crystal, symmetry, case, theory, remark, result, experimental value
fluorite ZrO₂, -, -, DFT (PBE), -, lowest q = 0 optical phonon frequency ν_opt (minus sign if imaginary) 219.9 cm^-1, -
monoclinic PtCoGeSi, Pm, -, DFT (PBE), -, volume 14 Å^3/atom, -
SnSe2, -, "sheet, +1.5% biaxial strain in its plane", hybrid DFT (HSE06), -, E_vac − E_VBM 6.6 eV, -
cubic Cs₂RbAsBr₆, Fm3̄m, +0.5% (001) biaxial strain, DFT (PBEsol), -, hole eff. mass (directional harmonic avg.) 1.012 m₀; E_strain 0.184 meV/atom; half-trace of the in-plane stress tensor (compression negative) 0.197 GPa, -
orthorhombic BaPbTi₂O₆, Amm2, -, DFT (PBEsol), -, hole eff. mass (directional harmonic avg.) 0.732 m₀, -
monoclinic Fe₂PtNi, P2/m, +3% uniaxial strain parallel to [010], DFT (PBE), -, electronic density of states near the Fermi level (within about 0.2 eV) 0.962 states/eV per atom; spin polarization near the Fermi level -63.25 %; largest single-site spin moment (m_max) 2.858 μB; E_strain 5.878 meV/atom; uniaxial stress (tension positive) 4.226 GPa, -
LaPO4, Cmcm, -, DFT (LDA), -, volume 11 Å^3/atom, LaPO4 (P21/c): volume 12.66 Å³/atom (diffraction)
monoclinic PtNi₄CuAl₆, Pm, -, DFT (PBE), -, electronic density of states near the Fermi level (within about 0.4 eV) 0.328 states/eV per atom, -
trigonal LiCuSn₂, P3̄m1, -, DFT (LDA), doubtful: it includes the strain energy of another functional's geometry, ΔHf -0.1 eV per atom, -
tetragonal Fe₂Co₃Pd₃, P4mm, at the lattice parameters of Fe₂Co₃Ni₃, DFT (PBE), -, electronic density of states near the Fermi level (within about 0.2 eV) 0.756 states/eV per atom; spin polarization near the Fermi level -24.06 %; largest single-site spin moment (m_max) 2.738 μB, -
monoclinic ordered W₀.₅Mo₀.₅Te₁.₂₅S₀.₂₅Se₀.₅, Cm, +1.2% (100) biaxial strain, r2SCAN+rVV10, -, average electron effective mass 0.80 m₀, -
cubic La₃YSc₄O₁₂, Im3̄m, -, SCAN, -, average electron effective mass 0.63 m₀, -